Calculated properties

formula	space group	case	experiment	theory	remark	computed E_gap [eV]
strontium copper oxide (SrCuO2)	P4/mmm	fixed CaCuO2 cell	unstrained SrCuO2 (phase not stated): optical gap 1.8 eV (charge-transfer gap)	DFT-PBE	-	0.0
magnesium cadmium zinc oxide (MgCd2ZnO4)	Amm2	-3.6% (001) biaxial strain	-	HSE06+D3(BJ)	-	1.9
CaO6SnSrTi	Pmm2	-	-	DFT-HSE06	-	4.9
GeSc2Se2Te2	Imm2	-	-	r2SCANh	-	1.0
barium lanthanum tantalum oxide (Ba2LaTaO6)	R-3	under 4 GPa pressure	-	GW (G₀W₀@PBE)	-	5.0
Ge5N8Si	Pm	[010] axis strained uniaxially by +1%	-	DFT (LDA)	-	2.5
GeSi	Ama2	[010] axis strained uniaxially by +2%	Si0.5Ge0.5 (alloy, amorphous): optical gap 1.43 eV (film, hydrogenated a-Si,Ge:H, about 50 at.% Ge, magnetron sputtered, Tauc plot)	GW (G₀W₀@PBE)	doubtful: the step to a band edge, which was taken from another method's bands, may not hold here	0.8
h-boron nitride	P63/mmc	+1.6% uniaxial deformation along [11-20], cell otherwise fixed	unstrained BN (hexagonal, P63/mmc): band gap 6.4 eV (approximate)	HSE06@PBE	-	4.7
cubic perovskite barium zirconate	-	[001] axis strained uniaxially by +1.5%	unstrained BaZrO3 (cubic perovskite, Pm-3m): band gap 4.74 eV (UV-visible transmittance)	HSE06@PBE	-	4.9
S3Se5W4	P3m1	-1% (0001) biaxial strain	-	HSE06@PBE	-	1.2
La3Tl	Pm-3m	-	band gap 0 eV (L1_2, AuCu3 type, a metal, no gap)	DFT (LDA)	-	0.0
hafnium zirconium titanium nitride (HfZr3Ti2N6)	Amm2	+3% (001) biaxial strain	-	DFT-PBE	-	0.0